formula & symmetry & case & theory & remark & result & expt. \\
\hline
ScNbW4 & F-43m, No. 216 & on the lattice of ScZrW4 & PBEsol & - & density of states within about 0.2 eV of the Fermi level 0.402 states/eV per atom; Drude plasma energy (mean over directions) 4.343 eV; resistivity times mean free path, ρλ (mean over directions) 17.03 10⁻¹⁶ Ω m² & - \\
MgZrPtAg & F-43m, No. 216 & - & HSE06 & - & density of states within about 0.2 eV of the Fermi level 0.570 states/eV per atom; mean Fermi velocity 5.059 10⁵ m/s; shear modulus (Hill average) 37.80 GPa; Young's modulus (Hill average) 103.2 GPa; elastic constant C11 161.3 GPa; elastic constant C12 111.3 GPa & - \\
In4GaAsSb4 & Imm2, No. 44 & +1.2% biaxial strain in the (001) plane & LDA & - & energy relative to the unstrained cell 1.886 meV/atom; mean in-plane stress, positive in tension 0.793 GPa & - \\
Cu2InGaSe2S2 & Fmm2, No. 42 & - & HSE06 & - & volume 21.8 Å³ per atom & - \\
FeB-type TiSi & Pnma & - & TPSS & - & calculated band gap 0.00 eV & band gap 0 eV (metallic, no gap) \\
ZnGa2SiN4 & I-42m & - & r2SCAN+D3(BJ) & - & volume 10.7 Å³ per atom & - \\
CuPt-ordered In2AsSb & R3m, No. 160 & - & HSE06 & doubtful: it includes the strain energy of another functional's geometry & energy of formation -0.27 eV per atom & - \\
K4HClBr2 & P2/m & +0.75% biaxial strain in the (001) plane & M06-SX & - & calculated band gap 4.98 eV & - \\
Mn2AlB2 MAB phase & Cmmm & +2% biaxial strain in the (001) plane & r2SCAN & - & lattice constant a 2.926 Å; lattice constant b 11.26 Å; lattice constant c 2.792 Å; density 5.722 g/cm³; mean distance to the nearest neighbour 2.021 Å; shortest distance from B to its first shell of neighbours 1.767 Å & Mn2AlB2 (orthorhombic Fe2AlB2-type MAB phase, Cmmm): a = 2.918, b = 11.038, c = 2.893 Å (single crystal, on the paper's own axes) \\
CsIrS2 & R-3m & - & vdW-DF-cx & - & lowest optical phonon at the zone centre (negative if imaginary) 67.95 cm⁻¹ & - \\
GaAl2PAs2 & I-4m2 & +3.6% biaxial strain in the (001) plane & PBEsol+SOC & - & calculated smallest direct gap 0.874 eV & - \\
K2TlInCl8 & I-4 & at 2 GPa & HSE06 & - & calculated smallest direct gap 3.990 eV & - \\
Mg3SSe2 & Immm & +2% biaxial strain in the (001) plane & PET-OMat-S (machine-learned potential) & - & energy relative to the unstrained cell 6.489 meV/atom; mean in-plane stress, positive in tension 2.576 GPa & - \\
Ag4SiGeSe5S & Cm, No. 8 & - & PBEsol & - & volume 23.8 Å³ per atom & - \\
cristobalite-type AlPO4 & I-4 & - & PBEsol & without LO-TO splitting & top optical phonon 1093 cm⁻¹ & - \\
Sr3La2O5Te & P4/mmm & - & M11-L & - & mean electron mass 0.48 electron masses & - \\